{"compound": "trigonal Al1 Ga1 P1 Sb1", "space_group": "P3m1, trigonal", "system": "applied [1-100]–[0001] shear of +3.38%", "method": "DFT-PBEsol", "remark": "without LO-TO splitting", "highest Γ-point phonon frequency [cm-1]": 416}
{"compound": "rhombohedral Cd1 Ge1 O6 V2", "space_group": "R3, rhombohedral", "method": "SevenNet-l3i5 (machine-learned potential)", "remark": "without LO-TO splitting", "highest Γ-point phonon frequency [cm-1]": 674}
{"compound": "rhombohedral Al5 As1 P1 Sb3", "space_group": "R3m, rhombohedral", "method": "PET-OMat-S (machine-learned potential)", "remark": "without LO-TO splitting", "highest Γ-point phonon frequency [cm-1]": 412}
{"compound": "cubic indium(III) fluoride", "space_group": "Pm-3m, cubic", "method": "DFT (LDA)", "remark": "doubtful; without LO-TO splitting", "highest Γ-point phonon frequency [cm-1]": 573}
{"compound": "orthorhombic intermetallic V3Cr3Ga2", "space_group": "Pmm2, orthorhombic", "method": "PET-OMat-S (machine-learned potential)", "remark": "without LO-TO splitting", "highest Γ-point phonon frequency [cm-1]": 289}
{"compound": "hexagonal lead(II) telluride", "space_group": "P6_3/mmc, hexagonal", "system": "ε_biax = -1.5% in the (0001) plane", "method": "GFN1-xTB (tight binding)", "remark": "without LO-TO splitting", "highest Γ-point phonon frequency [cm-1]": 165, "expt.": "unstrained PbTe (rocksalt, Fm-3m): highest zone-centre phonon 31.46 cm⁻¹ (296 K, inelastic neutron scattering)"}
{"compound": "rhombohedral Cd1 Se1 Te1 Zn1", "space_group": "R3m, rhombohedral", "system": "-3.6% biaxial strain in (10-10), no Poisson relaxation", "method": "Stillinger-Weber (force field)", "remark": "without LO-TO splitting", "highest Γ-point phonon frequency [cm-1]": 316}
{"compound": "ScTaGe2Te2", "space_group": "P4mm", "method": "PET-OMat-S (machine-learned potential)", "remark": "without LO-TO splitting", "highest Γ-point phonon frequency [cm-1]": 244}
{"compound": "tetragonal cadmium(II) oxide", "space_group": "P4/nmm, tetragonal", "method": "PBE+D3(BJ)", "remark": "without LO-TO splitting", "highest Γ-point phonon frequency [cm-1]": 445, "expt.": "CdO (rocksalt, Fm-3m): highest zone-centre phonon 262 cm⁻¹ (infrared measurements)"}
{"compound": "hexagonal molybdenum phosphide", "space_group": "P-6m2, hexagonal", "method": "PET-OMat-S (machine-learned potential)", "remark": "without LO-TO splitting", "highest Γ-point phonon frequency [cm-1]": 402, "expt.": "highest zone-centre phonon 409 cm⁻¹ (single crystal, Raman at room temperature)"}
{"compound": "molybdenum(IV) sulfide", "system": "2D slab", "method": "SevenNet-0+D3(BJ) (machine-learned potential)", "remark": "without LO-TO splitting", "highest Γ-point phonon frequency [cm-1]": 429}
{"compound": "tetragonal Al1 B1 Sb2", "space_group": "P-4m2, tetragonal", "system": "ε = +2.4% along [110], all other strain components zero", "method": "DFT-PBE", "remark": "without LO-TO splitting", "highest Γ-point phonon frequency [cm-1]": 493}
{"compound": "rhombohedral magnesium zinc oxide Mg3ZnO4", "space_group": "R-3m, rhombohedral", "system": "uniaxial strain ∥ [11-20]: +1%", "method": "MACE-MPA-0 (machine-learned potential)", "remark": "without LO-TO splitting", "highest Γ-point phonon frequency [cm-1]": 575}
{"compound": "tetragonal tin indium tantalum oxide Sn2InTaO6", "space_group": "P4/mmm, tetragonal", "method": "DFT-PBE", "remark": "without LO-TO splitting", "highest Γ-point phonon frequency [cm-1]": 739}
{"compound": "tetragonal intermetallic Ga3Al", "space_group": "I4/mmm, tetragonal", "method": "PET-OMat-S (machine-learned potential)", "remark": "without LO-TO splitting", "highest Γ-point phonon frequency [cm-1]": 175}
{"compound": "tetragonal Ge3 S2 Se1", "space_group": "I4/mmm, tetragonal", "method": "PET-OMat-S (machine-learned potential)", "remark": "without LO-TO splitting", "highest Γ-point phonon frequency [cm-1]": 188}
{"compound": "tetragonal cesium superoxide", "method": "DFT-PBEsol", "remark": "without LO-TO splitting", "highest Γ-point phonon frequency [cm-1]": 1189, "expt.": "highest zone-centre phonon 1134 cm⁻¹ (powder, 295 K, Raman)"}
{"compound": "Ti2N2ClBr", "space_group": "Pmm2", "system": "-1.5% biaxial strain in the (001) plane", "method": "DFT (LDA)", "remark": "without LO-TO splitting", "highest Γ-point phonon frequency [cm-1]": 716}
{"compound": "dhcp palladium", "system": "ε_biax = +1% in the (0001) plane", "method": "MEAM (force field)", "remark": "without LO-TO splitting", "highest Γ-point phonon frequency [cm-1]": 197}
{"compound": "ice VIII (water)", "system": "ε_biax = +0.5% in the (001) plane", "method": "PBE+D3(BJ)", "remark": "without LO-TO splitting", "highest Γ-point phonon frequency [cm-1]": 3449, "expt.": "unstrained H2O (I41/amd): highest zone-centre phonon 3477 cm⁻¹ (powder, 100 K, Raman scattering)"}
{"compound": "zinc-blende SiGe", "space_group": "F-43m, cubic", "system": "ε_biax = +2.4% in the (110) plane", "method": "DFT (LDA)", "remark": "without LO-TO splitting", "highest Γ-point phonon frequency [cm-1]": 407, "expt.": "Si0.5Ge0.5 (diamond-type random alloy, Fd-3m): highest zone-centre phonon 490 cm⁻¹ (film, 300 K, Raman scattering)"}
{"compound": "rhombohedral gallium aluminum oxide GaAl3O6", "space_group": "R-3, rhombohedral", "method": "DFT-r2SCAN", "remark": "without LO-TO splitting", "highest Γ-point phonon frequency [cm-1]": 742}
{"compound": "w-aluminum nitride", "system": "-1.5% biaxial strain in (0001), no Poisson relaxation", "method": "MEAM (force field)", "remark": "without LO-TO splitting", "highest Γ-point phonon frequency [cm-1]": 856, "expt.": "AlN (F-43m): highest zone-centre phonon 646 cm⁻¹ (film, infrared spectroscopic ellipsometry)"}
{"compound": "orthorhombic Al1 Ga1 N1 P1", "space_group": "Pmm2, orthorhombic", "method": "MACE-MPA-0 (machine-learned potential)", "remark": "without LO-TO splitting", "highest Γ-point phonon frequency [cm-1]": 498}
{"compound": "tetragonal barium strontium zirconium oxide Ba2SrZr3O9", "space_group": "P4/mmm, tetragonal", "method": "SevenNet-l3i5+D3(BJ) (machine-learned potential)", "remark": "without LO-TO splitting", "highest Γ-point phonon frequency [cm-1]": 761}
{"compound": "CePbSc2O6", "space_group": "R32", "method": "SevenNet-0 (machine-learned potential)", "remark": "without LO-TO splitting", "highest Γ-point phonon frequency [cm-1]": 653}
{"compound": "trigonal cesium thallium tin fluoride CsTlSnF6", "space_group": "P3m1, trigonal", "method": "DFT-PBEsol", "remark": "without LO-TO splitting", "highest Γ-point phonon frequency [cm-1]": 541}
{"compound": "Sc2GeSiO7", "space_group": "Cm", "method": "SevenNet-l3i5 (machine-learned potential)", "remark": "without LO-TO splitting", "highest Γ-point phonon frequency [cm-1]": 1038}
{"compound": "tantalum(IV) sulfide", "system": "2D slab, -1.2% in-plane biaxial strain", "method": "DFT-PBE", "remark": "without LO-TO splitting", "highest Γ-point phonon frequency [cm-1]": 391}
{"compound": "PbMgBr2I2", "space_group": "Pmm2", "method": "MACE-MPA-0+D3(BJ) (machine-learned potential)", "remark": "doubtful: it relaxed to a cell whose proportions differ from the given one's by over 8%; without LO-TO splitting", "highest Γ-point phonon frequency [cm-1]": 266}
{"compound": "orthorhombic indium oxybromide", "space_group": "Pmmn, orthorhombic", "system": "ε = +4.5% along [010], all other strain components zero", "method": "PBE+D3(BJ)", "remark": "without LO-TO splitting", "highest Γ-point phonon frequency [cm-1]": 521}
{"compound": "tetragonal tin zinc oxide SnZnO2", "space_group": "P4mm, tetragonal", "method": "PBE+D3(BJ)", "remark": "without LO-TO splitting", "highest Γ-point phonon frequency [cm-1]": 515}